Computed values

According to DFT (PBEsol), LiTaS$_{3}$ (space group R3c, no. 161) has a volume per atom of 18.5 Å^3/atom.

According to DFT (PBE), ordered BaTe$_{0.25}$Se$_{0.75}$ (space group Pm$\bar{3}$m, no. 221) has a volume per atom of 39.0 Å^3/atom.

At the PET-MAD-S 1.6 (machine-learned potential) level, magnesium silicon nitride (space group P3m1, no. 156) shows a volume per atom of 10.8 Å^3/atom.

According to DFT (PBEsol), Li$_{2}$Ag$_{4}$SnGe (space group P4/mmm, no. 123) (m/n superlattice, m = 1, n = 1) has a volume per atom of 16.6 Å^3/atom.

At the PET-MAD-S 1.6 (machine-learned potential) level, Ag$_{5}$CuSn$_{2}$ (space group Pmm2, no. 25) shows a volume per atom of 18.1 Å^3/atom.

According to MACE-MPA-0 (machine-learned potential), ZrTiO4 (space group P21212) has a volume per atom of 11.8 Å^3/atom.

At the DFT (PBE) level, NbCr2RuCN (space group Pm) (2 + 2 superlattice) shows a volume per atom of 11.2 Å^3/atom.

At the MACE-MPA-0 (machine-learned potential) level, PdNiGe2 (space group Pmc21) shows a volume per atom of 15.1 Å^3/atom.

At the MACE-MPA-0 (machine-learned potential) level, LuZr (space group P-6m2) (1 + 1 superlattice) shows a volume per atom of 26.0 Å^3/atom.

At the DFT (PBE) level, CaSrSi (space group Pnma) shows a volume per atom of 30.8 Å^3/atom. Experiment gives it a volume of 30.63 Å³/atom (diffraction).

At the PET-OMAD-S (machine-learned potential) level, ordered Cd$_{0.5}$Zn$_{0.5}$Te (space group P3m1, no. 156) shows a volume per atom of 31.1 Å^3/atom.

According to PET-OMat-S (machine-learned potential), lithium (space group Fm$\bar{3}$m, no. 225) has a volume per atom of 20.1 Å^3/atom. Experiment gives it a volume of 21.35 Å³/atom (diffraction).

At the DFT (PBE) level, Au2AlPbO4 (space group P-3m1) (1 + 1 superlattice) shows a volume per atom of 14.1 Å^3/atom.

According to MACE-MPA-0+D3(BJ) (machine-learned potential), Mg3AsP (space group P-42m) (2 + 2 superlattice) has a volume per atom of 22.0 Å^3/atom.

According to rev-vdW-DF2, SnGeTeSe (space group Pm, no. 6) has a volume per atom of 27.9 Å^3/atom.

At the DFT (PBE) level, AgCuNiSn (space group Pm, no. 6) shows a volume per atom of 16.1 Å^3/atom.

According to DFT (PBE), MgVAsP (space group P$\bar{6}$m2, no. 187) (m/n superlattice, m = 2, n = 2) has a volume per atom of 17.1 Å^3/atom.

At the r2SCAN meta-GGA level, Ga2AsP (space group P-4m2) shows a volume per atom of 21.5 Å^3/atom.

At the DFT (PBEsol) level, yttrium niobate (space group P2/c, no. 13) shows a volume per atom of 12.0 Å^3/atom. Measurements on YNbO4 (C2/c) find a volume of 12.22 Å³/atom (diffraction).

According to DFT (PBE), ordered Hf$_{0.5}$Ti$_{0.5}$B (space group Pmc2$_{1}$, no. 26) has a volume per atom of 11.9 Å^3/atom.

According to DFT (PBEsol), ScTlSeS (space group P2/m) (1 + 1 superlattice) has a volume per atom of 23.6 Å^3/atom.

At the DFT (PBE) level, Mo2Co3Pt3 (space group P-4m2) shows a volume per atom of 13.7 Å^3/atom.

According to PET-OMat-S (machine-learned potential), ordered PdSi$_{0.5}$Ge$_{0.5}$ (space group P2$_{1}$/c, no. 14) (m/n superlattice, m = 2, n = 2) has a volume per atom of 15.9 Å^3/atom.

According to PET-OMat-S (machine-learned potential), HfSi$_{2}$C$_{3}$ (space group P6$_{3}$mc, no. 186) has a volume per atom of 12.4 Å^3/atom.